DFT results

1. Fe3La2Ba3O12 (P1, triclinic): r2SCAN+U enthalpy of formation -2.5 eV per atom
2. Hg2OI (P2/m, monoclinic): DD-r2SCANH with spin-orbit coupling calculated energy gap 2.6 eV
3. delta-Ni2Al3 (P-3m1), species: O2: r2SCAN meta-GGA −ΔE_rxn for O2 uptake 10.43 eV per molecule, gravimetric O2 uptake in the first step 4.0 %
4. NbLuBa2O6 (Fm-3m, cubic), gap: HSE06: the Bethe-Salpeter equation (on r2SCAN's bands, from HSE06's gap) first bright exciton energy (based on the HSE06 gap) 4.01 eV
5. CuHS (P212121, orthorhombic): DFT (PBE) D_calc 3.34 g/cc, ΔE vs. competing phases -14 meV/atom, atomization energy per atom 3.12 eV per atom
6. LaBa3Sb3 (R3c, rhombohedral): r2SCAN meta-GGA cell volume per atom 39 Å³ per atom
7. RbF2 (I4/mmm, tetragonal): DD-r2SCANH with spin-orbit coupling bandgap difference (lowest direct − fundamental, DD-r2SCANH) 0.00 eV
8. Be3Li2KP3 (P-31m, trigonal): r2SCAN+rVV10 cell volume per atom 16 Å³ per atom
9. KCoO2 (I-42d): r2SCAN+U+rVV10 μ0M 0.00 T
10. ScMnBe (Imma): r2SCAN meta-GGA maximum atomic magnetic moment μ_max 3.32 μB, μ0M 0.00 T, absolute value of the spin polarization at EF 0.0 %, energy by which FM order is favored over the best competing order -184.9 meV per magnetic atom
11. CrGa2HgCl8 (P-4, tetragonal): r2SCAN+U maximum atomic magnetic moment μ_max 3.37 μB, μ0M 0.00 T, energy by which FM order is favored over the best competing order -65 meV per magnetic atom
12. MgKSb (P4/nmm, tetragonal): HSEsol total magnetic moment per atom 0.0 μB/atom
13. ordered YW0.5Mo0.5N3 (Pc, monoclinic): HSE06 hybrid DFT calculated energy gap 2.1 eV
14. TcTlO4 (I41/a, tetragonal): G₀W₀@r2SCAN calculated difference between the direct and fundamental G0W0 band gaps without excitonic effects 0.07 eV
15. V5Al3Co2O20 (Cmcm, orthorhombic), element: Li: r2SCAN meta-GGA mean binding energy of lithium atoms occupying interstitial voids 3.04 eV per atom, V_avg for Li intercalation 3.04 V, volumetric strain ΔV/V0 due to filling with Li 4.3 %, incorporated Li content x (atoms/f.u.) 1, decomposition energy after filling with lithium (negative if stable) 37 meV/atom
16. CuK2F4 (Cmce, orthorhombic): r2SCAN meta-GGA enthalpy of formation -2.6 eV per atom
17. MoScO3 (R3c, rhombohedral): r2SCAN+U ΔE vs. competing phases 28 meV/atom
18. ReBaO3Cl3 (P21, monoclinic): r2SCAN+rVV10 ΔE vs. competing phases 24 meV/atom
19. Hf6Ni8Ir8Si7 (Fm-3m): PET-OMAD MLIP-predicted thermal pressure coefficient αK_T at 300 K 5.86 MPa/K
20. Cu2Hg3S4 (P-1): r2SCAN+rVV10 cell volume per atom 20 Å³ per atom
21. Co9Cl (P4/nmm, tetragonal): DFT (PBE) total magnetic moment per atom 1.5 μB/atom
22. RhI2Cl (C2/m, monoclinic): r2SCAN+rVV10 D_calc 5.50 g/cc, ΔE vs. competing phases 13 meV/atom, atomization energy per atom 3.05 eV per atom
23. Pt3Co12Fe2La2 (R3m, rhombohedral): r2SCAN meta-GGA enthalpy of formation -0.2 eV per atom
24. infinite-layer FeSrO2: r2SCAN meta-GGA cell volume per atom 14 Å³ per atom [observed: volume 13.84 Å³/atom (diffraction)]